tetragonal ordered CsSnI₀.₅Br₀.₅Cl₂ in #123 (superlattice with a 2 + 2 repeat) was studied in PBE, where its density equals 3.614 g/cm³, its avg. NN distance rNN equals 3.082 Å, its unit-cell parameter a equals 5.630 Å, its unit-cell edge length c equals 24.69 Å, its mean separation ⟨d⟩ between bromine and its 2 closest neighbors equals 2.920 Å and its mean separation ⟨d⟩ between iodine and its 2 closest neighbors equals 3.253 Å.
Within LAK, monoclinic PtSnS₂SeTe in #6 (superlattice with a 2 + 2 repeat) (remark: doubtful: it includes the strain energy of another functional's geometry) is found to have a ΔEf of -0.34 eV per atom.
cubic ZrBaO₃ in #221 was studied in MACE-MPA-0 (machine-learned potential), where its atomic volume equals 15.4 Å3/atom. Experimentally, it has a volume of 14.73 Å³/atom (diffraction).
hexagonal VMgP₂ in #194 was studied in PBE, where its density of states N(E) averaged over approximately EF ± 0.4 eV equals 0.413 states/eV per atom, its spin polarization ratio near the Fermi energy equals -18.03 % and its maximum local spin moment equals 0.675 μ_B.
orthorhombic ordered Ta₀.₅Nb₀.₅WMo in #38 (superlattice with a 1 + 1 repeat) was studied in LDA, where its ΔEf equals -0.08 eV per atom.
Within PBE+D3(BJ), TaSeS in R3m (2 + 2 superlattice) is found to have a density of 8.162 g/cm³, an avg. NN distance rNN of 2.509 Å, a unit-cell parameter a of 3.379 Å, a unit-cell edge length c of 36.05 Å, a mean separation ⟨d⟩ between sulfur and its 3 closest neighbors of 2.467 Å and a mean separation ⟨d⟩ between selenium and its 3 closest neighbors of 2.593 Å.
Within PET-OMat-S (machine-learned potential), tetragonal Ni₂PtPdFe₄ in #123 (superlattice with a 1 + 1 repeat) is found to have a single-crystal elastic constant C44 of 112.3 GPa, a Poisson's ratio (Voigt–Reuss–Hill average) of 0.274, a longitudinal wave speed cL in a polycrystal of 5.098 km s⁻¹, a transverse sound velocity vt of the polycrystalline aggregate of 2.843 km s⁻¹ and a Debye temperature derived from elastic moduli of 405.4 K.
A sheet of In2SeS (two layers, parallel, S over Se) was studied in PBEsol+D3(BJ) (remark: doubtful), where its conduction band minimum below the vacuum level equals 4.27 eV.
Within PBEsol, rhombohedral ordered AlP₀.₅As₀.₅ in #160 is found to have a CBM effective mass of 0.31 mₑ.
monoclinic SnZrSe₂S₂ in #10 (superlattice with a 2 + 2 repeat) was studied in PBE+D3(BJ), where its density equals 5.027 g/cm³, its avg. NN distance rNN equals 2.627 Å, its unit-cell parameter a equals 6.558 Å, its b-axis lattice constant equals 3.684 Å, its unit-cell edge length c equals 11.82 Å and its β (conventional cell) equals 91.62 °.
MnFeNi2 in I4/mmm was studied in PET-OMat-S (machine-learned potential), where its G_Hill equals 71.06 GPa, its VRH-averaged elastic modulus E equals 170.4 GPa, its maximum zone-centre phonon frequency ω_max of the modelled cell equals 276.2 cm⁻¹, its Poisson's ratio (Voigt–Reuss–Hill average) equals 0.199, its longitudinal wave speed cL in a polycrystal equals 4.748 km s⁻¹ and its transverse sound velocity vt of the polycrystalline aggregate equals 2.910 km s⁻¹.
Al2VSbO8 in P3m1 (2 + 2 superlattice) was studied in HSE06, where its theoretical E_gap equals 4.41 eV.
trigonal NiMnCd₂O₄ in #156 (superlattice with a 1 + 1 repeat) was studied in MACE-MPA-0 (machine-learned potential) (remark: not the ground state), where its incompressibility equals 92 GPa.
Within PBE, RhNiCu in Imm2 is found to have an atomic volume of 12.5 Å3/atom.
Within revPBE, a nanosheet of WS₂ (bilayer, parallel stacking, S over S) is found to have a conduction band minimum below the vacuum level of 3.72 eV.
Within r2SCAN, trigonal Al₃SbAs₂ in #156 (remark: doubtful: it includes the strain energy of another functional's geometry) is found to have a ΔEf of -0.47 eV per atom.
Within PBE, tetragonal ordered Be₄CuMg₀.₅Cd₀.₅ in #115 (superlattice with a 1 + 1 repeat) is found to have a ΔEf of 0.02 eV per atom.
A nanosheet of Tl₂PbGeTe₂ (bilayer, parallel stacking, Te over Tl) was studied in PBE+D3(BJ), where its unit-cell parameter a equals 4.458 Å, its avg. NN distance rNN equals 2.814 Å, its separation of the outermost nuclei along the surface normal equals 21.58 Å and its distance between the centres of the two layers equals 12.28 Å.
Within optB88-vdW, monoclinic PdPtTe₂SeS in #6 (superlattice with a 1 + 1 repeat) is found to have a ΔEf of -0.29 eV per atom.
A nanosheet of InS (double layer, 180° relative rotation, S facing a hollow of the other layer) was studied in LDA, where its theoretical smallest direct gap equals 1.196 eV.
orthorhombic AlMgIr₂Y₂ in #51 (superlattice with a 1 + 1 repeat) was studied in PBE, where its ΔEf equals -0.64 eV per atom.
Eu2SeTe in P4/mmm was studied in r2SCAN+rVV10, where its net magnetic moment μ equals 3.49 μB/atom.
hexagonal Pb₂Mn₃V₃ in #187 was studied in PBE, where its net magnetic moment μ equals 0.32 μB/atom.
Within rev-vdW-DF2, a nanosheet of MoS₂ (bilayer, parallel stacking, S above a hollow site) (remark: doubtful) is found to have a conduction band minimum below the vacuum level of 4.37 eV.